formula	symmetry	system	functional	result	measured
beta-TaNO	P21/c	(110) surface, 7.0 Å film	HSE12	E_vac − E_VBM 6.26 eV	-
rhombohedral CoAuS2	R-3m, rhombohedral	manganese substituting for cobalt, 1 of 7 replaced	r2SCAN meta-GGA	a-axis length 3.378 Å; unit-cell parameter c 20.84 Å; mean dopant-site bond length (CN = 6) 2.375 Å; relative variation of the volume per atom 2.035 %	-
monoclinic NbZr5C6	C2/m, monoclinic	-	PET-OMat-S (machine-learned potential)	mean atomic volume 12.7 Å3/atom	-
AgZnPS4	I-4	(100) surface, 5.7 Å film	r2SCAN meta-GGA	calculated minimum direct energy gap 2.847 eV	bulk AgZnPS4 (Pna21): band gap = 2.76 eV (powder, optical gap)
monoclinic TiZrTe4	P2/m, monoclinic	scandium substituting for zirconium, 1 of 4 replaced	r²SCAN+rVV10	a-axis length 6.611 Å; cell length b 3.902 Å; unit-cell parameter c 6.760 Å; mean dopant-site bond length (CN = 6) 2.884 Å; relative variation of the volume per atom -0.062 %	-
tetragonal Hg2PdZr	P4/mmm, tetragonal	-	r2SCAN meta-GGA	a-axis length 2.932 Å; unit-cell parameter c 4.618 Å; calculated density 12.52 g/cc; average distance from each atom to its closest neighbor 2.932 Å; mean bond length at the Zr site for 12-fold coordination 3.046 Å; mean bond length at the Pd site for 12-fold coordination 3.046 Å	-
hexagonal SnTi6Sb2	P-62m, hexagonal	(10-10) face, 18.6-Å-thick slab	r²SCAN+SOC	calculated E_g 0.00 eV	-
CaS2O6	-	freestanding sheet	MS1	calculated largest energy gap near the Fermi level 6.600 eV; calculated occupied-unoccupied gap 6.600 eV	-
Fe2AlSi	P4/mmm	(110) surface, 7.9 Å film	DFT (PBEsol)	surface formation energy 2.48 J m⁻²	-
monoclinic In3BNP3	Cm, monoclinic	-	r2SCAN meta-GGA	hole eff. mass (directional harmonic avg.) 0.268 m_e; modulus of rigidity (Hill average) 50.30 GPa; Hill-averaged Young's modulus 128.4 GPa; Poisson's ratio ν_H in the Hill approximation 0.276; polycrystalline longitudinal elastic wave velocity v_l 5.648 km s⁻¹; shear sound speed (polycrystalline) 3.140 km s⁻¹	-
orthorhombic Zn2MgO3	Pmn21, orthorhombic	-	DFT (PBEsol)	mean atomic volume 11.8 Å3/atom	-
tetragonal CuPtCo	P4mm, tetragonal	(110) face, 7.6-Å-thick slab	DFT (PBEsol)	density of states within about 0.2 eV of the Fermi energy 0.791 states/eV per atom; spin polarisation near the Fermi level -52.12 %; max. atomic spin moment m_s 1.921 Bohr magnetons	-
chalcopyrite silver gallium disulfide	I-42d, tetragonal	ruthenium substituting for gallium, 1 of 10 replaced	DFT-LDA	total spin moment m_s of the cell 1 Bohr magnetons; max. atomic spin moment m_s 0.596 Bohr magnetons	-
Nb4C2SiSn	P-6m2	neutral Nb-on-Si antisite, 32-atom cell	r2SCAN meta-GGA	average outward displacement of the defect's nearest neighbors 0.111 Å; max. displacement of host atoms 0.137 Å	-
orthorhombic In2TeMoO8	Cmmm, orthorhombic	(010) face, 10.4-Å-thick slab	HISS	E_vac − E_VBM 6.13 eV	-
tetragonal ScNi2B2C (scandium nickel borocarbide)	I4/mmm, tetragonal	(100) face, 5.0-Å-thick slab	r2SCAN meta-GGA	surface formation energy 2.57 J m⁻²	-
Ta2TiGe6	-	(001) thin film, ~14 Å slab cut parallel to {0001} of the hexagonal parent structure, with Zr occupying the outermost Ta sites	r2SCAN meta-GGA	E_vac − E_F 3.50 eV	-
SnHg3Se4	I-42m	Au substituting for Hg (site 2 of 2), 1 in 12	r2SCAN meta-GGA	a-axis length 6.302 Å; unit-cell parameter c 12.49 Å; mean dopant-site bond length (CN = 4) 2.596 Å; relative variation of the volume per atom -1.748 %	-
monoclinic SnCdCu2S3Se	Cm, monoclinic	neutral tin antisite on the sulfur site (site 1 of 2), supercell of 32 atoms	HISS	calculated largest energy gap near the Fermi level 0.427 eV; calculated occupied-unoccupied gap 0.427 eV	-
Mg7ZnO8	P4/mmm	neutral O vacancy (site 3 of 4), 32-atom cell	DFT (PBEsol)	calculated largest energy gap near the Fermi level 1.582 eV; calculated occupied-unoccupied gap 1.582 eV	-
CdPtRh2O6	Cmmm	neutral Rh vacancy, 30-atom cell, from the pure elements	SevenNet-l3i5 (machine-learned potential)	E_f 3.63 eV	-
rhombohedral PtY2Te	R-3m, rhombohedral	-	rMS-RPBEl	density of states within about 0.2 eV of the Fermi energy 0.568 states/eV per atom; average Fermi velocity 3.535 10⁵ m/s	-
CoTeMoO6	-	sheet	r2SCAN meta-GGA	a-axis length 5.027 Å; cell length b 5.260 Å; distance between the outermost atomic planes 7.517 Å	-
Zr3Pt4Si4	Immm	-	SCAN+rVV10	density of states within about 0.4 eV of the Fermi energy 0.281 states/eV per atom	-